Simulation summary

Q: What does GFN1-xTB (tight binding) give for P_Ge (next to 4 Si) in rhombohedral Si7C3Ge4 (R3m, rhombohedral) (8.33% P)?
A: The density of states within about 0.4 eV of the Fermi level is 0.132 states/eV per atom.

Q: What does PBE give for MnP-type CrP (Pnma, orthorhombic)?
A: The lattice constant a is 5.330 Å, the lattice constant b is 3.060 Å, the lattice constant c is 5.940 Å, the density is 5.688 g/cm³, the mean distance to the nearest neighbour is 2.304 Å and the shortest distance between two atoms is 2.304 Å.
In the lab, CrP (Pnma) shows a = 5.36, b = 3.11, c = 6.02 Å (on the paper's own axes) and a density of 5.49 g/cm³ (X-ray).

Q: What does PBE give for orthorhombic La2Cu2Cd(100) (Cmmm, orthorhombic) (8.7 Å film)?
A: The theoretical band gap is 0.00 eV.

Q: What does PBE give for tetragonal PtPdSi(100) (I-4m2, tetragonal) (10.2 Å film) (remark: doubtful)?
A: The surface energy is 1.19 J/m².